Calculated properties

Q: What does DFT-r2SCAN give for tetragonal Yb2SnH2 (#139)?
A: The volume is 17.6 A^3/atom.

Q: What does r²SCAN+rVV10 give for orthorhombic Na3PSe2S2 (#42)?
A: The density is 2.99 g/cm³ and the energy of cohesion is 3.30 eV atom⁻¹.

Task: estimate the DFT-r2SCAN result for tetragonal HfNi2Si2 (#139).
Answer: r2SCAN electron-phonon resistivity at 300 K in the lowest-resistivity direction 8.35 μΩ-cm, resistivity anisotropy ρ_max/ρ_min (r2SCAN) 1.85, phonon-limited resistivity at 77 K from the Ziman formula (r2SCAN) 1.76 μΩ-cm, r2SCAN relative temperature coefficient of the electron-phonon resistivity, d(ln ρ)/dT, at 300 K 0.38 % per K, Drude relaxation time at 300 K (r2SCAN) 13.4 fs and plasma energy ħω_p (r2SCAN) 5.51 eV

Task: estimate the DFT-HSE06 result for TlSbSe2 (Fd-3m).
Answer: calculated band gap 0.00 eV
In experiments on TlSbSe2 (monoclinic, P21), the band gap is 0.82 eV (single crystal).

Q: What does r²SCAN+rVV10 give for K2HfNiAs2 (P-4m2)?
A: The density is 5.41 g/cm³, the E_hull (compound itself excluded from the hull) is 83 meV atom⁻¹ and the energy of cohesion is 3.93 eV atom⁻¹.

Task: estimate the DFT-r2SCAN result for tetragonal LiBa2AgPo4 (#115).
Answer: smallest eigenvalue of the plasma frequency tensor 0.22 eV, fraction of incident solar radiation absorbed by a flat surface 56 %, −Re(ε)/Im(ε) at a wavelength of 633 nm 0.00, spectral reflectance at 633 nm 15 % and visible light transmittance of a film 10 nm thick 73 %

Q: What does DFT-HSE06 give for rhombohedral CaThAs2 (#166)?
A: The volume is 27.4 A^3/atom.

Q: What does r²SCAN+rVV10 give for monoclinic Cs2KSc3Hf2S10 (#8) (remark: without LO-TO splitting)?
A: The highest Γ-point phonon frequency is 345 cm^-1.

Task: estimate the r²SCAN+rVV10 result for orthorhombic ordered Na0.25Li0.75I (#29).
Answer: maximum longitudinal piezoelectric constant e_33 0.39 C/m², highest longitudinal piezoelectric charge constant 54.3 pC/N, maximum piezoelectric voltage constant g_33 746.0 mV m/N, largest shear piezoelectric strain constant 66.2 pC/N, hydrostatic piezoelectric charge coefficient 10.5 pC/N and maximum thickness-extensional electromechanical coupling k_t² 15.5 %

Q: What does r²SCAN+rVV10 give for SnNb2O6 (C2/c)?
A: The calculated Kane energy at the minimum direct band gap is 0.34 eV.

Task: estimate the DFT-r2SCAN result for orthorhombic CsYHgSe3 (#63).
Answer: optical dielectric constant 5.62

Task: estimate the r²SCAN+rVV10 result for hexagonal Y2RuSi3 (#191).
Answer: spin polarization of the current (negative for minority spin) 0.0 %, v_F (rms) 4.00 10⁵ m/s, minimum plasma frequency over all directions 2.52 eV, bulk resistivity times mean free path, ρ_0λ 24.2 10⁻¹⁶ Ω m², ρ × λ (best axis) 14.6 10⁻¹⁶ Ω m² and product of bulk resistivity and mean free path along the least favourable axis 36.2 10⁻¹⁶ Ω m²

Q: What does a calculation of effective masses (r²SCAN on HSE06+D3's structure, without spin-orbit coupling) give for orthorhombic LiCaP (#62)?
A: The hole effective mass in the lightest direction is 0.24 m0, the effective hole mass m_h* along the direction of largest mass is 0.86 m0, the separation ΔE between the top valence band and the next lower band at the hole band edge is 0.16 eV, the smallest vertical gap to the next band up among states near the conduction band edge is 0.41 eV, the smallest energy separation to the next band among states near the valence band maximum is 0.08 eV and the average effective mass of the heavier carrier (r2SCAN) is 0.54 m0.

Q: What does DFT-r2SCAN give for rhombohedral ScHfP2 (#166)?
A: The volume is 18.2 A^3/atom.

Q: What does DFT-r2SCAN give for monoclinic Li3(N3)Br2 (#12)?
A: The calculated smallest valence-to-conduction band separation at the same k-point is 5.25 eV.

Task: estimate the DFT-r2SCAN result for trigonal Rh2Sn3 (#164).
Answer: v_F (rms) 5.41 10⁵ m/s

Q: What does DFT-HSE06 give for gersdorffite-P213 (nickel arsenide sulfide)?
A: The calculated band gap is 0.00 eV.

Q: What does r²SCAN, for the best-conducting or the mean polarisation give for orthorhombic TiPd2 (#71) (remark: above a zero of ε1 at 1.32 eV that is too damped to count)?
A: The lowest plasmon energy for the most conductive or the average polarisation is 10.13 eV.

Task: estimate the DFT-r2SCAN result for tetragonal Lu2ScIr3 (#123).
Answer: heat of formation -1.04 eV atom⁻¹

Task: estimate the optB86b-vdW result for rhombohedral barium tellurite (BaTeO3) (#161).
Answer: volume 17.3 A^3/atom
When BaTeO3 (P21/m) is measured, the volume is 18.76 Å³/atom (diffraction).

Task: estimate the r²SCAN+rVV10 result for Ba(SH)2 (P-1).
Answer: calculated smallest valence-to-conduction band separation at the same k-point 3.86 eV

Task: estimate the DFT-r2SCAN result for monoclinic LaTiNbO6 (#7).
Answer: density 5.47 g/cm³, E_hull (compound itself excluded from the hull) 6 meV atom⁻¹ and energy of cohesion 6.95 eV atom⁻¹

Task: estimate the DFT-r2SCAN result for Li3Y2Co9O18 (C2/m).
Answer: calculated band gap 1.45 eV

Task: estimate the DFT-PBEsol result for Lu2SnC (P63/mmc).
Answer: direction-averaged CLTE (PBEsol, full QHA, T = 300 K) 11.0 10⁻⁶/K and PBEsol thermal expansion mode cancellation ratio −α_neg/α_pos at 300 K 0.0 %

Task: estimate the DFT-r2SCAN result for antiperovskite La3AlN.
Answer: plasma energy ħω_p (r2SCAN) 3.27 eV, r2SCAN square-wire resistivity ρ (w = 8 nm, T = 300 K) 59.1 μΩ-cm, phonon-limited resistivity at 77 K from the Ziman formula (r2SCAN) 7.16 μΩ-cm, r2SCAN relative temperature coefficient of the electron-phonon resistivity, d(ln ρ)/dT, at 300 K 0.36 % per K, Drude relaxation time at 300 K (r2SCAN) 11.2 fs and resistivity anisotropy ρ_max/ρ_min (r2SCAN) 1

Task: estimate the r²SCAN+rVV10 result for LiW3Se9 (P1).
Answer: volume 23.5 A^3/atom

Q: What does DFT-r2SCAN give for LaY2Ga (P4/mmm)?
A: The maximum local moment m_max is 0.32 μB and the absolute spin polarisation at the Fermi level is 15 %.

Q: What does r²SCAN+rVV10 give for hexagonal CaZnSi (#194)?
A: The density is 3.56 g/cm³, the E_hull (compound itself excluded from the hull) is -53 meV atom⁻¹, the energy of cohesion is 3.44 eV atom⁻¹ and the DOS at the Fermi level is 0.13 per eV per atom.

Q: What does DFT-PBEsol give for CaLaMg2 (Fm-3m)?
A: The density is 3.14 g/cm³ and the DOS at the Fermi level is 1.10 per eV per atom.

Q: What does r²SCANh give for La3InAl2H18 (P-3)?
A: The calculated band gap is 3.28 eV.

Task: estimate the DFT-r2SCAN result for orthorhombic LiLa4CuO8 (#65).
Answer: electron effective mass 2.99 m0

Q: What does DFT-r2SCAN give for trigonal AgBe3AlS5 (#157)?
A: The heat of formation is -1.06 eV atom⁻¹.